PBEsol predicts that trigonal ordered In0.25Al0.75N (P3m1) (at 5 GPa) has an a-axis length of 3.178 Å, a lattice constant c of 10.38 Å, a D_calc of 4.607 g/cc, a mean nearest-neighbour distance of 1.899 Å, a shortest N–neighbor distance in the first coordination shell of 1.858 Å and a longest N bond length in the first coordination shell of 2.053 Å. LDA gives trigonal As2Ga2InSb (P3m1) (-1% biaxial strain in the (10-10) plane) a lattice constant c of 10.15 Å, a D_calc of 5.707 g/cc, a mean nearest-neighbour distance of 2.496 Å, a shortest As–neighbor distance in the first coordination shell of 2.408 Å, a longest As bond length in the first coordination shell of 2.601 Å and an out-of-plane strain ε_⊥ for the (10-10) orientation of 0.742 %. When unstrained Ru (P63/mmc) is measured, the volume is 13.57 Å³/atom (diffraction). EAM (force field) gives hcp Ru (P6_3/mmc) (+2% biaxial strain in the (0001) plane) an atomic volume of 14.2 Å^3/atom. When Sb2S3 (Pnma) is measured, the bulk modulus is 26.9 GPa (pressure-volume equation of state). PBE+D3(BJ) predicts that Sb2S3 (R-3m) has a compression modulus of 39 GPa.